Calculated properties

Formula, Space group, Theory, Result, measured
hexagonal gallium(II) telluride, P63/mmc, hybrid DFT (HSE06), calculated smallest valence-to-conduction band separation at the same k-point 1.48 eV, "GaTe (P63/mmc): smallest direct gap = 1.45 eV (film, optical transmission)"
CuMg8Hg2MoTe12, P1, hybrid DFT (HSE06), calculated smallest valence-to-conduction band separation at the same k-point 1.08 eV, -
YSiBO5, P3121, hybrid DFT (HSE06), calculated smallest valence-to-conduction band separation at the same k-point 6.74 eV, -
Y3Sc2Ga3O12, Ia-3d, hybrid DFT (HSE06), calculated smallest valence-to-conduction band separation at the same k-point 5.51 eV, -
CsAgHfTe3, Cmcm, r2SCANh, calculated smallest valence-to-conduction band separation at the same k-point 0.55 eV; D_calc 6.54 g/cm³; E_hull (compound itself excluded from the hull) 48 meV/atom, -
Bi4Si3O12 (bismuth orthosilicate), I-43d, r2SCAN+rVV10, calculated smallest valence-to-conduction band separation at the same k-point 4.59 eV, "optical gap = 4.35 eV (single crystal, transmission cut-off wavelength)"
(CH4)8(CS2), C2, hybrid DFT (HSE06), calculated smallest valence-to-conduction band separation at the same k-point 4.55 eV, -
Li3Nb2VO6, Cmcm, r2SCANh, calculated smallest valence-to-conduction band separation at the same k-point 1.88 eV; D_calc 5.44 g/cm³; E_hull (compound itself excluded from the hull) 33 meV/atom, -
K6MnSe4, P63mc, hybrid DFT (HSE06), calculated smallest valence-to-conduction band separation at the same k-point 2.53 eV, -
Ba3PtO4, Cmm2, hybrid DFT (HSE06), calculated smallest valence-to-conduction band separation at the same k-point 1.66 eV; calculated Eg (with SOC) 1.52 eV, -
AsSeCl, P21/c, hybrid DFT (HSE06), calculated smallest valence-to-conduction band separation at the same k-point 2.04 eV; calculated Eg (with SOC) 2.01 eV, -
Bi(TeO3)I, P21/c, hybrid DFT (HSE06), calculated smallest valence-to-conduction band separation at the same k-point 3.47 eV; calculated Eg (with SOC) 2.92 eV; D_calc 6.28 g/cm³; E_hull (compound itself excluded from the hull) -3 meV/atom, -
Re2GaAlSi2, Pmma, hybrid DFT (HSE06), calculated smallest valence-to-conduction band separation at the same k-point 1.45 eV; calculated Eg (with SOC) 0.79 eV, -
CaB2C4, Amm2, hybrid DFT (HSE06), calculated smallest valence-to-conduction band separation at the same k-point 0.33 eV; D_calc 2.30 g/cm³; E_hull (compound itself excluded from the hull) -24 meV/atom, -
CaPdSn2O6, Cmmm, hybrid DFT (HSE06), calculated smallest valence-to-conduction band separation at the same k-point 2.94 eV, -
Zn2TiO4 (zinc orthotitanate), R-3, hybrid DFT (HSE06), calculated smallest valence-to-conduction band separation at the same k-point 5.07 eV; D_calc 4.14 g/cm³; E_hull (compound itself excluded from the hull) 14 meV/atom, "Zn2TiO4 (cubic inverse spinel, Fd-3m): optical gap = 3.44 eV (direct Tauc plot, phase assigned within multiphase powder, diffuse reflectance Tauc plot); Zn2TiO4 (spinel, Fd-3m): density = 5.32 g/cm³ (X-ray density)"
TlGd2CuO4, P-3m1, r2SCAN+U+rVV10, calculated smallest valence-to-conduction band separation at the same k-point 1.89 eV, -
CsCuHfS3, Cmcm, hybrid DFT (HSE06), calculated smallest valence-to-conduction band separation at the same k-point 1.65 eV; calculated Eg (with SOC) 1.64 eV, "band gap = 1.7 eV (powder, diffuse reflectance)"
CuHgInTe3, Cm, hybrid DFT (HSE06), calculated smallest valence-to-conduction band separation at the same k-point 0.53 eV; calculated Eg (with SOC) 0.31 eV, -
AlSi6C6NH, P-3m1, hybrid DFT (HSE06), calculated smallest valence-to-conduction band separation at the same k-point 2.34 eV, -
Ga12O17, P63mc, DFT (r2SCAN), calculated smallest valence-to-conduction band separation at the same k-point 3.00 eV, -
NaZn5S5I, Pca21, hybrid DFT (HSE06), calculated smallest valence-to-conduction band separation at the same k-point 3.57 eV, -
Ba4Sr5B6N12, P-43m, hybrid DFT (HSE06), calculated smallest valence-to-conduction band separation at the same k-point 3.07 eV, -
Sr3GaN3, P63/m, hybrid DFT (HSE06), calculated smallest valence-to-conduction band separation at the same k-point 1.55 eV; calculated Eg (with SOC) 1.44 eV, -